Calculated properties

Cu2N2C2SO (Pm) was studied in rVV10, where its average of the 2 shortest interatomic distances from the Cu site equals 1.877 Å.
Within hybrid DFT (HSE06), wolframite-type WMgO4 (under biaxial strain of +1.6% in the (001) plane) is found to have a calculated lowest direct band-gap energy E_dir of 4.894 eV. In the lab, unstrained WMgO4 (wolframite, monoclinic, P2/c) shows a band gap of 4.06 eV.
Within SCAN, MgScAlHfN4 (P2/m) (remark: doubtful: it includes the strain energy of another functional's geometry) is found to have a formation energy per atom of -1.69 eV per atom.
Within DFT (r2SCAN), SrCaAuP (F-43m) is found to have a formation energy per atom of -1.02 eV per atom.
Within DFT (r2SCAN), BaGeSb (P-6m2) (on the lattice of BaGeAs) is found to have a density of states within about 0.2 eV of the Fermi energy of 0.447 states/eV per atom, a direction-averaged Drude plasma frequency of 5.033 eV, a free-carrier plasma energy in the ab plane of 5.687 eV, an intraband plasma energy for polarisation parallel to the c axis of 3.364 eV, a ⟨ρλ⟩ (orientational average) of 17.22 10⁻¹⁶ Ω m² and a basal-plane resistivity scaling figure of merit (ρ_0λ) of 14.02 10⁻¹⁶ Ω m².
Within DFT (LDA), chalcopyrite GaAgS2 (uniaxially strained by +1.5% along [001]) (remark: doubtful) is found to have an average high-frequency dielectric constant of 7.774 and a directionally averaged long-wavelength refractive index of 2.788. Experimentally, unstrained GaAgS2 (chalcopyrite, I-42d) has an electronic permittivity of 5.7 and a refractive index of 2.4 (mid-infrared).
Within r2SCAN+SOC, SnGe5N8 (F-43m, no. 216) (under biaxial strain of -0.8% in the (001) plane) is found to have a volume of 10.4 Å³/atom.
Within evGW0@r2SCAN, TiSrF5 (C2/c, no. 15) (external pressure of 4.5 GPa) is found to have a calculated bandgap energy of 4.83 eV.
SnHg2Pb4Te7 (R3m, no. 160) was studied in MACE-MPA-0 (machine-learned potential), where its volume equals 33.2 Å³/atom.
Within DFT-PBEsol, GaZrSc (P4/nmm, no. 129) is found to have a basal-plane resistivity scaling figure of merit (ρ_0λ) of 14.82 10⁻¹⁶ Ω m², a product of resistivity and electron mean free path along the c direction of 45.22 10⁻¹⁶ Ω m², a Poisson's ratio (Hill) of 0.285, a longitudinal wave velocity of the polycrystalline aggregate of 5.135 km/s, a transverse sound velocity v_t of the polycrystalline aggregate of 2.817 km/s and a Debye temperature from elastic constants of 345.1 K.
SnPtS4 (P-3m1) was studied in rev-vdW-DF2, where its volume equals 20.8 Å³/atom.
Within DFT-PBEsol, Au2BaSiSe4 (I222, no. 23) is found to have a CBM effective mass of 0.25 m_e.